- orthorhombic TbSeO3Cl (Pnma): DFT-r2SCAN cell volume per atom 19 A^3/atom
- BaCa3Pt6Cu2 (R3m): SevenNet-0 (machine-learned potential) cell volume per atom 19 A^3/atom
- monoclinic Ca2Pd2In3 (C2/m): DFT-PBEsol cell volume per atom 22 A^3/atom
- orthorhombic La3Au2 (Fmmm): BEEF-vdW cell volume per atom 30 A^3/atom
- tetragonal La2Cu3ZnSn4 (P-4m2): MS2 cell volume per atom 21 A^3/atom
- monoclinic RbZnInAs2 (C2/m): DFT-HSE06 cell volume per atom 30 A^3/atom
- rhombohedral InCrO3 (R-3): DFT-PBEsol cell volume per atom 11 A^3/atom
- orthorhombic Ti6CoNi2Pd3 (Cmmm): DFT-PBEsol cell volume per atom 14 A^3/atom
- monoclinic PbSnTe2 (P21/m): r2SCAN+rVV10 cell volume per atom 33 A^3/atom
- Zn6Se4TeS (C222): Stillinger-Weber (force field) cell volume per atom 23 A^3/atom
- rhombohedral La2ZnCrO6 (R-3): DFT-PBEsol cell volume per atom 12 A^3/atom
- trigonal MgSc2SnO6 (P-3m1): DFT-r2SCAN cell volume per atom 12 A^3/atom
- hexagonal Hf5ZrO6 (P-6): DFT-r2SCAN cell volume per atom 13 A^3/atom
- In3Ga4Ge2 (P-62m): SevenNet-l3i5 (machine-learned potential) cell volume per atom 22 A^3/atom
- cubic V4Mn7NiGa4 (P-43m): SevenNet-0 (machine-learned potential) cell volume per atom 12 A^3/atom
- W2Ga2Al7 (C2/m): r2SCAN+SOC cell volume per atom 16 A^3/atom
- tetragonal SrCa2Zn2 (I4/mmm): DFT-PBEsol cell volume per atom 30 A^3/atom
- monoclinic PtPd3Ag2 (P21/m): EAM (force field) cell volume per atom 15 A^3/atom
- HfTaMn2 (P4/mmm): DFT-PBEsol cell volume per atom 14 A^3/atom
- orthorhombic copper indium sulfide (Pnma): DFT-HSE06 cell volume per atom 20 A^3/atom; vs experimental value: CuInS2 (I-42d): volume = 21.04 Å³/atom (diffraction)
- orthorhombic VWCo2Ge2 (Pmn21): MACE-MPA-0 (machine-learned potential) cell volume per atom 13 A^3/atom
- tetragonal TiNbRuAl5 (P4/mmm): PBEsol+SOC cell volume per atom 15 A^3/atom
- PaCl4 (I41/amd): MACE-MPA-0 (machine-learned potential) cell volume per atom 28 A^3/atom; vs experimental value: volume = 26.25 Å³/atom (diffraction)
- cubic SiN2 (Pa-3): WC cell volume per atom 7 A^3/atom
- orthorhombic VW2GeSi5 (Fmm2): PET-MAD-S 1.6 (machine-learned potential) cell volume per atom 13 A^3/atom
- orthorhombic YCu2Zn (Pnma): DFT-PBEsol cell volume per atom 16 A^3/atom
- cubic HfFeIrGa (F-43m): PET-OMat-S (machine-learned potential) cell volume per atom 15 A^3/atom
- Ga3N2P (Imm2): PET-OMAD-S (machine-learned potential) cell volume per atom 14 A^3/atom
- orthorhombic Ir3Rh3Ti2 (Pmmm): DFT-HSE06 cell volume per atom 14 A^3/atom
- BaCuSn (P4/nmm): DFT-r2SCAN cell volume per atom 29 A^3/atom
- monoclinic Zr2PtS6 (C2/m): PET-OMat-S+D3(BJ) (machine-learned potential) cell volume per atom 21 A^3/atom
- rhombohedral InGa4N2As3 (R3m): DFT-PBEsol cell volume per atom 19 A^3/atom